First-principles data

Crystal	Symmetry	Case	Method	Cell volume per atom [Å³ per atom]	experiment
WMo₂S₆ (tungsten molybdenum sulfide)	Cm, No. 8	uniaxially strained by +1.5% along [010]	MACE-MPA-0+D3(BJ) (machine-learned potential)	17.8	-
VFeN₂ (vanadium iron nitride)	P4̄m2, No. 115	uniaxially strained by -3% along [100]	GGA-PBEsol	9.8	-
hcp Cu	P63/mmc	at 9 GPa	PET-OMAD-S (machine-learned potential)	10.8	Cu (Fm-3m) at ambient pressure: volume 11.81 Å³/atom (diffraction)
Y-Co-Ga compound YCoGa₅	P4/mmm, No. 123	-	r2SCAN meta-GGA	16.9	-
LaLuY₂O₆ (lanthanum lutetium yttrium oxide)	I4̄2m, No. 121	-	SevenNet-l3i5 (machine-learned potential)	15.0	-
h-BN	-	-	DFT-LDA	8.8	volume 9.04 Å³/atom (diffraction)
InCuGa₂O₄ (indium copper gallium oxide)	P6̄m2, No. 187	-	GGA-PBEsol	11.8	-
AuYH₄ (gold yttrium hydride)	Cmmm, No. 65	at a pressure of 4.5 GPa	DFT-LDA	9.7	-